Computed values

| crystal | symmetry | system | functional | remark | result | measured |
|---|---|---|---|---|---|---|
| InGa2AlO6 | R-3 | +1.5% biaxial strain in the (0001) plane | DD-RSH-CAM | - | calculated bandgap 5.6 eV | - |
| orthorhombic Mg2CdZnTe4 | Amm2 | - | PBEsol | - | cell volume per atom 32 Å3/atom | - |
| trigonal Zr4In2BO | P-3m1 | - | vdW-DF3-opt2 | - | density of states within about 0.2 eV of the Fermi energy 0.507 states/eV per atom | - |
| tetragonal ScPt2Ag | P4/mmm | - | PBEsol | - | Drude plasma energy ħω_p averaged over directions 4.069 eV; bare in-plane plasma frequency ω_p,ab 4.209 eV; Drude ħω_p (c-axis component) 3.773 eV; (ρλ)_avg over directions 16.88 10⁻¹⁶ Ω m²; (ρλ)_ab 16.88 10⁻¹⁶ Ω m²; ρλ along the c-axis 16.90 10⁻¹⁶ Ω m² | - |
| TaCu | P-6m2 | - | r²SCAN+D3(BJ)-ATM | - | density of states within about 0.2 eV of the Fermi energy 0.578 states/eV per atom; average Fermi velocity 5.101 10⁵ m/s; Drude plasma energy ħω_p averaged over directions 5.480 eV; bare in-plane plasma frequency ω_p,ab 5.581 eV; Drude ħω_p (c-axis component) 5.270 eV; (ρλ)_avg over directions 9.837 10⁻¹⁶ Ω m² | - |
| orthorhombic ZrV3B4 | Pmm2 | - | PBEsol | - | θ_D from elastic constants 865.9 K | - |
| monoclinic Ge2STeSe2 | Cm | - | r²SCAN+D3(BJ) | doubtful | directional harmonic mean hole mass ⟨1/m_h*⟩⁻¹ 1.759 m₀ | - |
| orthorhombic RbTe | Pbam | - | SG4 | doubtful | mean electronic dielectric constant ε_∞ 6.812; isotropically averaged refractive index n(λ → ∞) 2.610 | - |
| tetragonal MgZnO2 | P-4m2 | - | HSE06 | - | calculated E_g (direct) 3.442 eV | MgZnO2 (alloy, P63mc): band gap = 4.5 eV (film) |
| Zr2AlC MAX phase | P63/mmc | - | r2SCAN | - | density of states within about 0.2 eV of the Fermi energy 0.305 states/eV per atom | - |
| cubic Kr | Pm-3n | P = 6 GPa | HSE06+D3 | - | calculated bandgap 8.5 eV | Kr (solid, Fm-3m) at ambient pressure: band gap = 11.7 eV (20 K, optical absorption) |
| AgMnAlTe3 | Cm | - | HSE06 | not the ground state | ΔH_f -0.6 eV per atom | - |
| orthorhombic LaCuSnS3 | Ama2 | lattice parameters set to YCuSnS3 values | PBEsol | - | mean NN distance 2.479 Å; mean distance between the lanthanum site and the 6 closest atoms 2.789 Å | - |
| rhombohedral Ca2ScTaO6 | R-3 | - | PBEsol | - | lowest optical-branch frequency at the BZ center (negative for an imaginary mode) -82.68 cm-1; mean electronic dielectric constant ε_∞ 4.703; isotropically averaged refractive index n(λ → ∞) 2.169; birefringence (n_e − n_o) -0.016 | - |
| tetragonal AgCuHgGeSe4 | I-4 | (100) biaxial strain, ε = +1% | PET-MAD-S 1.6+D3(BJ) (machine-learned potential) | - | energy relative to the unstrained structure 0.663 meV per atom; average in-plane stress (tensile positive) 0.440 GPa | - |
| monoclinic NaLi3Sr2Se4 | Cm | - | r²SCAN+rVV10 | - | directional harmonic mean hole mass ⟨1/m_h*⟩⁻¹ 0.612 m₀; Li2SrSe2–Na2SrSe2 mixing energy (P-3m1 endmembers as reference) 18.19 meV per atom | - |
| hexagonal Ta2N | P6_3/mmc | - | r2SCAN | - | cell volume per atom 13 Å3/atom | - |
| rhombohedral In4GaSb5 | R3m | - | PBEsol | - | lowest optical-branch frequency at the BZ center (negative for an imaginary mode) 25.19 cm-1; lattice thermal conductivity at 300 K, averaged over x, y and z 9.292 W/mK; in-plane (⊥ c) lattice thermal conductivity at 300 K 9.654 W/mK; mean κ_lat of the monoisotopic crystal at T = 300 K 9.347 W/mK | - |
| cubic Na | Im-3m | -2.25% (111) biaxial strain, out-of-plane dimension fixed | HSE06 | - | calculated bandgap 0.0 eV | unstrained Na (bcc, Im-3m): band gap = 0 eV (a metal, no gap) |
| cubic NbRuRhGa | F-43m | - | TPSS | - | density of states within about 0.2 eV of the Fermi energy 1.075 states/eV per atom; average Fermi velocity 2.328 10⁵ m/s | - |
| orthorhombic Mg2PdGa3 | Pmm2 | - | r2SCAN | - | cell volume per atom 17 Å3/atom | - |
| trigonal Mg2STe | P3m1 | (0001) biaxial strain, ε = +1.5% | PET-OMAD-S (machine-learned potential) | - | energy relative to the unstrained structure 2.436 meV per atom; average in-plane stress (tensile positive) 0.937 GPa | - |
| monoclinic AlPO4 | P2_1 | (001) biaxial strain, ε = -1.2% | r²SCAN+D3(BJ)-ATM | - | energy relative to the unstrained structure 0.527 meV per atom; average in-plane stress (tensile positive) -0.473 GPa | - |
| orthorhombic NiBiTe | Pmn2_1 | - | PBEsol+DMFT | - | largest lasting magnetic moment of any d shell in the paramagnetic regime 0.099 μB; instantaneous d-shell moment (maximum over sites) 0.984 μB; quasiparticle mass enhancement 1.218 | - |
| monoclinic Na2LiTaO4 | Cm | - | v2-sregTM | doubtful | electron effective mass 1.08 m₀ | - |
| wurtzite CdSe | - | (10-10) biaxial strain, ε = +0.5% | PBEsol | - | energy relative to the unstrained structure 0.180 meV per atom; average in-plane stress (tensile positive) 0.346 GPa | - |
| tetragonal MgSn2S2Se | I4/mmm | lattice parameters set to MgPb2S2Se values | HSE06 | - | calculated E_g (direct) 1.163 eV; median energy of optical transitions 3.740 eV | - |
| hexagonal Ti3Ru3BP2 | P-62m | - | HSE06 | - | calculated bandgap 0.0 eV | - |
| orthorhombic Zr3AgAu5Al3 | Imm2 | - | PET-OMat-S (machine-learned potential) | - | polycrystalline shear modulus in the Voigt-Reuss-Hill approximation 22.30 GPa; modulus of elasticity (Hill average) 63.20 GPa; Poisson's ratio (Hill) 0.417; longitudinal acoustic velocity (polycrystalline average) 3.794 km/s; shear sound speed (polycrystalline) 1.430 km/s; θ_D from elastic constants 183.1 K | - |
| rhombohedral Zn5SSe3Te | R3m | - | PET-OMAD-S (machine-learned potential) | - | ΔH_f -0.4 eV per atom | - |
| triclinic Na2AsPS4 | P1 | - | PBEsol | doubtful | directional harmonic mean hole mass ⟨1/m_h*⟩⁻¹ 0.973 m₀ | - |
| orthorhombic PtAu5 | Cmmm | - | BLYP | - | calculated bandgap 0.0 eV | - |